Computed values

Compound	Symmetry	Theory	Volume per atom [Å^3/atom]	measured
Ge₂SiS₆	I2₁2₁2₁	r²SCAN+rVV10	22.8	-
AgRu₂P₃	Pm	r²SCAN+rVV10	14.8	-
Cu₇O₃	P2/m	DFT (r2SCAN)	11.1	-
RhCu₂SrN₃	P4/nmm	DFT (r2SCAN)	16.4	-
BiGeSe4	P21/c	r²SCAN+rVV10	29.6	-
FeO	C2/c	r²SCAN+U	10.3	FeO (R-3m): volume 10.07 Å³/atom (8 K, diffraction)
AlNa₄NH₄	P3m1	r²SCAN+rVV10	12.3	-
ScNiSe	P3	r²SCAN+rVV10	17.8	-
Cs4BiCu6SbF22	Pm	r²SCAN+U	16.7	-
Ir₈Ru₈Sc₆Si₇	Fm3̄m	DFT (r2SCAN)	15.0	-
Al₂Mn₃B₃	Cmcm	DFT (r2SCAN)	9.9	-
Si₂ON₂	Cmc2₁	r²SCANh	11.8	volume 11.82 Å³/atom (diffraction)
Cd2Zn3O5	P3m1	DFT (r2SCAN)	12.3	-
GeW₂S₆	P1̄	r²SCAN+rVV10	22.3	-
Zn₂SiO₄	Fddd	DFT (r2SCAN)	10.6	Zn2SiO4 (R-3): volume 12.52 Å³/atom (diffraction)
Nb4Mn6AuGa	P-3m1	DFT (r2SCAN)	15.3	-
IrInO	P3̄	DFT (r2SCAN)	14.9	-
Al(AsF6)F2	C2/m	DFT (r2SCAN)	12.2	-
B2O3	I213	r²SCAN+rVV10	42.4	B2O3 (P3121): volume 9.05 Å³/atom (diffraction)
Cr₅O₉	C2/c	r²SCAN+U	9.7	-
TiCrSrO₆	P1̄	DFT (r2SCAN)	13.7	-
InPdF₅	P2₁	DFT (r2SCAN)	13.3	-
WNa₄O₅	P2₁/c	DFT (r2SCAN)	11.8	-
Ni₂₀Co₃B₆	Fm3̄m	DFT (r2SCAN)	9.6	-